| Compound | Space group | Case | experiment | Method | Remark | Result |
|---|---|---|---|---|---|---|
| Ga3AlN3Sb | Cm | - | - | PET-OMat-S (machine-learned potential) | without LO-TO splitting | top optical phonon 567 cm⁻¹ |
| PbSrF$_6$ | P312 | - | - | r2SCAN | - | energy of formation -2.91 eV per atom |
| Nb$_2$BP | P6$_3$/mmc | - | - | PBEsol | - | lowest optical phonon at the zone centre (negative if imaginary) 136.5 cm⁻¹; resistivity from phonons at 300 K (in the basal plane) 31.27 μΩ cm; resistivity from phonons at 300 K (along c) 12.74 μΩ cm; electron-phonon coupling constant λ 0.287; electrons' mean free path at 300 K 10.26 nm |
| GaIn$_4$As$_5$ | Imm2 | using the In$_4$GaP$_5$ cell parameters | In0.8Ga0.2As (alloy, zinc blende, F-43m): band gap = 0.52 eV (film, 300 K, photoluminescence) | HISS | - | calculated band gap 1.47 eV |